Within DFT (r2SCAN), Cu6CsO8 (Cmmm, no. 65) is found to have a theoretical electronic band gap of 0.0 eV.
Within hybrid DFT (HSE06), antiperovskite Sr3SbN (Pm-3m) is found to have a theoretical electronic band gap of 0.9 eV. Experimentally, it has a band gap of 1.15 eV (powder, diffuse reflectance).
Within hybrid DFT (HSE06), AlInSi2Se4S2 (P1, no. 1) is found to have a theoretical electronic band gap of 3.3 eV.
Pr2Ti3O9 (P-3c1) was studied in hybrid DFT (HSE06) (remark: 4f levels left out), where its theoretical electronic band gap equals 3.7 eV.
Within hybrid DFT (HSE06), Be3Ge2SiAs6 (Pna2_1, no. 33) is found to have a theoretical electronic band gap of 1.2 eV.
Within hybrid DFT (HSE06), Cs2SrTaO4F (Cmcm) is found to have a theoretical electronic band gap of 5.7 eV.
Sn16NbLu7 (P-1, no. 2) was studied in DFT (r2SCAN), where its theoretical electronic band gap equals 0.0 eV.
Within hybrid DFT (HSE06), LaSrLiTeO6 (Pc, no. 7) is found to have a theoretical electronic band gap of 5.5 eV.
Hf9Y20N32 (R32, no. 155) was studied in hybrid DFT (HSE06), where its theoretical electronic band gap equals 1.6 eV.
Th5La2NaCsSb8 (P3m1, no. 156) was studied in hybrid DFT (HSE06), where its theoretical electronic band gap equals 0.0 eV.
SnMg2Se4 (Pnma, no. 62) was studied in hybrid DFT (HSE06), where its theoretical electronic band gap equals 2.4 eV.
Within GW (G0W0@r2SCAN), ZrGa2Se4 (P3m1, no. 156) (start: r²SCAN) is found to have a theoretical electronic band gap of 1.5 eV.
Zn3CdO4 (I-42m, no. 121) was studied in DD-r2SCANH with spin-orbit coupling, where its theoretical electronic band gap equals 2.3 eV. Experimentally, Zn3CdO4 (alloy, P63mc) has a band gap of 2.46 eV (film, near-band-edge luminescence).
Within hybrid DFT (HSE06), P15S2 (P1, no. 1) is found to have a theoretical electronic band gap of 0.8 eV.
B2SO6 (I-42m, no. 121) was studied in hybrid DFT (HSE06), where its theoretical electronic band gap equals 8.2 eV.
bismuth orthophosphate (BiPO4) (I4_1/amd, no. 141) was studied in DD-RSH-CAM with spin-orbit coupling, where its theoretical electronic band gap equals 6.2 eV. In the lab, BiPO4 (phase not stated) shows a band gap of 3.85 eV.